Calculated properties

Formula & Symmetry & System & experiment & Method & Remark & Average volume per atom [Å³/atom] \\
\hline
triclinic C5H10N10S2 & P-1, #2 & - & - & rVV10 & doubtful: two programs disagree under rVV10 & 12 \\
trigonal Al3AsGa5N7 & P3m1, #156 & - & - & rVV10 & - & 13 \\
Zr2Ga3 & Cmcm & - & Zr2Ga3 (Fdd2): volume = 17.85 Å³/atom (diffraction) & PBEsol & - & 18 \\
orthorhombic Al3Zn3Zr2 & Pmmm, #47 & under biaxial strain of -0.75% in the (100) plane & - & PBEsol & - & 16 \\
monoclinic Hf2OZr & Cc, #9 & - & - & LDA & - & 16 \\
orthorhombic CoNi4Pt3 & Imm2, #44 & under biaxial strain of +2% in the (100) plane & - & PBEsol & - & 12 \\
trigonal AsCCr4Mg2 & P-3m1, #164 & - & - & r2SCAN & doubtful & 15 \\
monoclinic C3H6N2S & P21/c, #14 & under 0.5 GPa & C3H6N2S (P21/c) at ambient pressure: volume = 9.55 Å³/atom (120 K, diffraction) & PET-OMAD-S+D3(BJ) (machine-learned potential) & - & 8 \\
Ca2CuGa3Al4 & P-4m2 & - & - & optB88-vdW & - & 20 \\
monoclinic Ca2N3Nb & C2/c, #15 & - & - & PET-MAD-S 1.6 (machine-learned potential) & - & 16 \\
tetragonal Al4GaN5 & I4/m, #87 & - & - & r2SCAN & - & 8 \\
tetragonal Ga2Pd2U & I4/mmm, #139 & - & - & HSE06 & - & 19 \\